Formula, Space group, Case, Functional, Remark, Result, expt.
K2SiO3, P21/c, -, PBE+D3, -, volume 17 Å^3/atom, volume 16.80 Å³/atom (diffraction)
Ba3 Bi2 O9 Te1, #165, -, PBE0, -, unit cell dimension a 6.197 Å; cell parameter along the c axis 14.820 Å, "a = 6.183, c = 14.864 Å (diffraction)"
chalcopyrite silver gallium ditelluride, -, -, AM05, -, computed bandgap 0.3 eV, band gap 1.32 eV
Cs2 Hg3 I8, #8, -, rev-vdW-DF2, -, volume 45 Å^3/atom, "volume 45.23 Å³/atom (294 K, diffraction)"
eta′-Cu6Sn5, -, -, BEEF-vdW, -, formation energy 0.0 eV per atom, "formation enthalpy -77.4 kJ/mol (η', 298 K)"
KTA (KTA), -, -, r²SCANh, -, volume 14 Å^3/atom, "volume 14.43 Å³/atom (293 K, diffraction)"
Ca1 N2 Zn2, #164, -, HSE06, -, volume 12 Å^3/atom, -
hexagonal lanthanum sesquioxide, #164, -, "MS2, Reuss's bound, as under hydrostatic pressure", -, K0 116 GPa, "bulk modulus 102 GPa (powder, high-pressure X-ray diffraction)"
phenacite-type trigermanium tetranitride, -, -, r²SCAN+D3, -, unit cell dimension a 8.023 Å; cell parameter along the c axis 3.074 Å, "a = 8.028, c = 3.077 Å (β)"
CoGa2O4, Imma, -, "r²SCAN+rVV10, with HSE06's ε∞", -, low-frequency dielectric constant 10, "CoGa2O4 (spinel, Fd-3m): static permittivity 9.2 (single crystal, 0.2-9.2 GHz)"
inverse spinel diiron nickel tetraoxide, #74, -, LAK, -, net magnetic moment μ 0.3 μB/atom, "NiFe2O4 (inverse spinel, Fd-3m): saturation moment per atom 0.329 μB (0 K)"
B2 Nd3 Ni13, #191, -, optB86b-vdW, -, longitudinal wave velocity vl 5.45 km/s; transverse sound speed cT 2.91 km/s; θD 411 K, Debye temperature 285.9 K (calorimetric)
rhombohedral diantimony tritelluride, #166, -, "MACE-MPA-0 (a learned potential that was trained on PBE), at its own relaxed structure and not DFT's", -, formation energy -0.2 eV per atom, "formation enthalpy -56.5 kJ/mol (rhombohedral, 298 K)"
BaSi2O5, Pnma, -, BLYP, -, low-frequency dielectric constant 9, "static permittivity 6.7 (polycrystal, 92% dense, Hakki-Coleman resonator)"
NdGaO3, Pnma, -, revPBE+D3, without LO-TO splitting, highest phonon wavenumber at q = 0 (without LO–TO splitting) 661 1/cm, -
orthorhombic caesium lead bromide, #62, geometry optimized at the r²SCAN+rVV10 level, HSE06, -, computed bandgap 2.6 eV, -
antimony arsenide, #160, -, r2SCAN, -, unit cell dimension a 4.064 Å; cell parameter along the c axis 11.187 Å, "a = 4.066, c = 10.889 Å (single crystal, 295 K, single-crystal X-ray diffraction)"
Nowotny–Juza lithium zinc nitride, -, -, PBE, -, formation energy -0.3 eV per atom, "formation enthalpy -137 kJ/mol (powder, high-temperature oxide melt drop solution calorimetry)"
1T-titanium disulphide, -, -, rev-vdW-DF2, -, volume 19 Å^3/atom, volume 18.96 Å³/atom (diffraction)
Hg3 Te4 Tl2, #15, geometry optimized at the r²SCAN+rVV10 level, HSE06 with spin-orbit coupling, -, computed smallest valence-to-conduction band separation at the same k-point 1.12 eV, optical gap 0.9 eV (at an unstated temperature)
chromium tetraphosphide, #15, -, MS2, in its own antiferromagnetic order, net magnetic moment μ 0.0 μB/atom, -
wurtzite indium mononitride, -, -, revPBE+D3, -, longitudinal wave velocity vl 5.35 km/s; transverse sound speed cT 2.73 km/s; θD 363 K, Debye temperature 660 K (298 K)
Cs1 S2 Sb1, #14, -, "r²SCAN+rVV10, corrected for spin-orbit coupling", -, formation energy -0.9 eV per atom, -
CsCl-type thallium monobromide, #221, -, optB88-vdW, -, C33 41.9 GPa; C44 9.3 GPa; C66 9.3 GPa, "C44 7.57 GPa (cubic, single crystal, 298 K)"